{"formula": "ordered Ta0.5Nb0.5Te4", "sg": "P422, No. 89", "case": "(100)-oriented surface, film 13.0 angstroms in thickness", "xc": "DFT (PBEsol)", "surface energy [J/m²]": 0.17}
{"formula": "ordered GeS0.2Se0.4Te0.4", "sg": "Cm, No. 8", "case": "(010)-oriented surface, film 6.0 angstroms in thickness", "xc": "HSE06 hybrid DFT", "remark": "doubtful: the cell's symmetry or starting geometry may have kept it from a lower structure", "electron affinity [eV]": 4.31}
{"formula": "Nb2CN", "sg": "R-3m, No. 166", "case": "(11-20)-oriented surface, film 6.3 angstroms in thickness", "xc": "DFT (PBE)", "density of states within about 0.2 eV of the Fermi level [states/eV per atom]": 0.606}
{"formula": "AlBN2", "sg": "R3m, No. 160", "case": "(11-20)-oriented surface, film 5.7 angstroms in thickness", "xc": "DFT-LDA", "computed smallest direct gap [eV]": 2.842}
{"formula": "C54 TiGe2", "case": "(001)-oriented surface, film 11.0 angstroms in thickness", "xc": "revPBE", "work function [eV]": 3.99}
{"formula": "GeIn2Te4", "case": "neutral Te vacancy (6-fold site) in a sheet, periodic cell with 28 atoms", "xc": "DFT (PBEsol)", "density of states within about 0.4 eV of the Fermi level [states/eV per atom]": 0.262}
{"formula": "In2PO5", "sg": "P-1", "case": "N substituting for O (site 3 of 5), 1 in 20", "xc": "SevenNet-l3i5 (machine-learned potential)", "substitution energy [eV]": 3.54}
{"formula": "ordered Ga0.5Al0.5", "sg": "R-3m, No. 166", "case": "In on the Al site, site fraction 1/16", "xc": "DFT-LDA", "remark": "doubtful: it includes the strain energy of another functional's geometry", "substitution energy [eV]": 0.48}
{"formula": "Ta2PdS6", "sg": "C2/m, No. 12", "xc": "PBE+D3(BJ)", "formation energy [eV per atom]": -0.95}
{"formula": "TaMoCN", "sg": "R3m, No. 160", "case": "Ge on the C site, site fraction 1/7", "xc": "DFT (PBE)", "remark": "doubtful: it includes the strain energy of another functional's geometry", "substitution energy [eV]": 3.07}
{"formula": "ZrGe", "sg": "Pnma, No. 62", "xc": "MACE-MPA-0 (machine-learned potential)", "volume [Å³ per atom]": 18.9}
{"formula": "FeNi4", "sg": "C2/m", "case": "(100) surface, 7.2 Å film", "xc": "DFT (PBE)", "mean distance to the nearest neighbour [Å]": 2.436, "distance between the film's outermost nuclei [Å]": 6.260, "shortest distance between two atoms [Å]": 2.417}
{"formula": "PbS", "sg": "I4/mmm", "case": "neutral Pb vacancy, under +2.25% of biaxial strain in the (001) plane, 32-atom cell, Pb-rich", "xc": "optB86b-vdW", "remark": "doubtful: it includes the strain energy of another functional's geometry", "formation energy [eV]": 2.95}
{"formula": "Cd2ZnTe3", "sg": "P3m1, No. 156", "case": "(11-20)-oriented surface, film 6.9 angstroms in thickness", "xc": "DFT (PBE)", "surface energy [J/m²]": 0.21}
{"formula": "ordered HfSe1.25S0.75", "case": "sheet", "xc": "MACE-MPA-0+D3(BJ) (machine-learned potential)", "remark": "doubtful: the cell and its end members may not have kept one structure", "energy of mixing from HfS2 and HfSe2 as such sheets [meV/atom]": 2.996}
{"formula": "Be2GaTi3", "sg": "P-3m1", "xc": "revPBE", "remark": "doubtful: it includes the strain energy of another functional's geometry", "energy of mixing from BeTi and GaTi in the Pm-3m structure [meV/atom]": 8.440}
{"formula": "InGaO3", "sg": "R32, No. 155", "xc": "PBE+D3(BJ)", "computed band gap [eV]": 1.41, "lab value": "InGaO3 (β-Ga2O3 type, C2/m): band gap 3.3 eV (approximate)"}
{"formula": "ordered AlSe0.5S0.5", "case": "Cd on the Al site (next to 1 Al and 3 S) in a sheet, with 7.14% cadmium", "xc": "r2SCAN+D3(BJ)", "remark": "doubtful", "ionization energy [eV]": 6.24}
{"formula": "ScNbS4", "sg": "P2/m", "case": "sheet, 2 layers", "xc": "DFT-LDA", "density of states within about 0.2 eV of the Fermi level [states/eV per atom]": 0.119}
{"formula": "Sb2Ge3O9", "case": "Al on the Ge site in a sheet, site fraction 1/6", "xc": "r2SCAN meta-GGA", "lattice constant a [Å]": 7.360, "lattice constant b [Å]": 7.263, "height between the outermost atoms [Å]": 4.791, "mean distance from the doped site to its 4 nearest neighbours [Å]": 1.747, "change in area per atom [%]": 2.176}
{"formula": "ordered GeS0.5Se0.5", "sg": "P21/m, No. 11", "case": "sheet, 1L", "xc": "rVV10", "ionization energy [eV]": 4.87, "lab value": "GeS0.5Se0.5 (alloy, Pnma): ionisation energy 5.6 eV (XPS)"}
{"formula": "ordered Hg0.5Zn0.5Se0.5Te0.5", "sg": "R3m, No. 160", "case": "(11-20)-oriented surface, film 8.5 angstroms in thickness", "xc": "DFT-LDA", "electron affinity [eV]": 4.34}
{"formula": "RbCuBr3", "sg": "Pbcn", "case": "(010) surface, 6.1 Å film", "xc": "DFT (PBEsol)", "remark": "not the ground state", "mean distance to the nearest neighbour [Å]": 2.631, "distance between the film's outermost nuclei [Å]": 3.659, "shortest distance between two atoms [Å]": 2.442}
{"formula": "ZrVWC2", "sg": "R3m, No. 160", "case": "(11-20)-oriented surface, film 4.6 angstroms in thickness", "xc": "r2SCAN meta-GGA", "remark": "doubtful: it includes the strain energy of another functional's geometry", "surface energy [J/m²]": 2.88}